Simulation summary

| Compound | Symmetry | Case | Theory | Transverse acoustic velocity vT in polycrystalline form [km s⁻¹] | ΘD (elastic) [K] | expt. |
|---|---|---|---|---|---|---|
| Rh₆SnPb | C2/m | ordered C2/m structure | PET-OMAD-S (machine-learned potential) | 2.599 | 350.7 | - |
| Cu₂CdGeS₄ (copper cadmium germanium sulfide) | Aem2 | - | PET-MAD-S 1.6 (machine-learned potential) | 2.398 | 295.9 | - |
| CuAgGa₂Se₄ | Aem2 | - | PET-OMAD-S (machine-learned potential) | 1.932 | 227.1 | - |
| V3MnGa2C2 | P-6m2 | - | PET-OMat-S (machine-learned potential) | 4.096 | 592.8 | - |
| Co₄AgAl₅ | P4/mmm | - | DFT (PBEsol) | 3.490 | 503.7 | - |
| PdZn | Pmmn | - | HSE06 hybrid DFT | 1.720 | 236.7 | - |
| MgZr₆Al | Amm2 | - | PET-OMAD-S (machine-learned potential) | 2.504 | 302.4 | - |
| VCuCd₂ | P4/mmm | in the unit cell of VCuGa₂ | DFT (PBEsol) | 2.681 | 381.2 | - |
| Ti₂Ir₂Co₂CdGa | P4̄m2 | in the unit cell of Ti₂Ir₂Co₂ZnGa | r2SCAN meta-GGA | 2.471 | 349.0 | - |
| YFeIn₅ | P4/mmm | - | DFT (PBEsol) | 2.294 | 271.5 | - |
| NaLi₃PtO₄ | P1 | - | MACE-MPA-0 (machine-learned potential) | 2.252 | 325.6 | - |
| rutile niobium dioxide | - | - | HSE06 hybrid DFT | 4.472 | 657.4 | NbO2 (I41/a): Debye temperature 591 K (single crystal, 295 K, from elastic constants, ultrasonic pulse transit times); NbO2 (tetragonal, I41/a): transverse speed of sound 4.041 km/s (296 K, Hill average from single-crystal constants, ultrasonic pulse) |
| MnGaAl | P4₂/mmc | - | r2SCAN meta-GGA | 3.538 | 460.6 | - |
| ordered Mg₀.₅Cd₀.₅Se | Amm2 | in the unit cell of MgCdTe₂ | r2SCAN meta-GGA | 1.738 | 174.1 | - |
| ordered NaBr₀.₅I₀.₅ | P4/mmm | - | r2SCAN meta-GGA | 1.815 | 192.4 | - |
| KAlTe₂ | P4₂/m | - | DFT (PBEsol) | 0.866 | 80.50 | - |
| YFe₂Al₂ | I4/mmm | - | DFT (PBEsol) | 2.893 | 384.0 | - |
| SrLaFe₂O₅ | P4/mmm | - | DFT (PBEsol) | 3.354 | 483.1 | - |
| CdZn₂HgSe₃Te | Cc | - | Stillinger-Weber (force field) | 2.060 | 229.5 | - |
| Lu₂ScAlO₆ | C2/m | - | DFT (PBEsol) | 3.037 | 455.8 | - |
| Ga₂AlTe₄ | P1 | - | PET-OMat-S (machine-learned potential) | 1.523 | 156.7 | - |
| Ni₃Al (trinickel aluminide) | Cmmm | - | HSE03 | 3.055 | 458.2 | Ni3Al (Pm-3m): Debye temperature 391 K (calorimetric, specific heat) |
| Cd3HgS3Se | Amm2 | - | r2SCAN meta-GGA | 1.689 | 190.3 | - |
| Ni₃Fe | I4/mmm | in the unit cell of Ni₃Al | DFT (PBEsol) | 3.218 | 481.6 | unstrained Ni3Fe (phase not stated): Debye temperature 400 K (calorimetric, approximate value, specific heat) |
| TaIr | Cmcm | - | DFT (PBEsol) | 2.233 | 295.7 | - |
| YPd | Cmcm | - | r2SCAN meta-GGA | 1.959 | 233.0 | - |
| HgFeRh4Al2 | P4/mmm | - | HSE06 hybrid DFT | 2.910 | 400.3 | - |
| BaSrCu₃O₅ | C2/m | C2/m site ordering, fraction of unlike pairs = 100% | SevenNet-l3i5 (machine-learned potential) | 2.750 | 374.3 | - |
| Y3IrCuNiAl3 | P-62c | - | SevenNet-0 (machine-learned potential) | 1.864 | 234.6 | - |
| Mg₂Sb₂O₇ | C2/m | - | r2SCAN meta-GGA | 3.007 | 419.7 | - |
| FeCoF6 | R-3 | - | DFT (PBEsol) | 2.772 | 386.1 | - |
| Ti2Ir2Co2MgGa | P-4m2 | - | DFT (PBEsol) | 2.501 | 352.5 | - |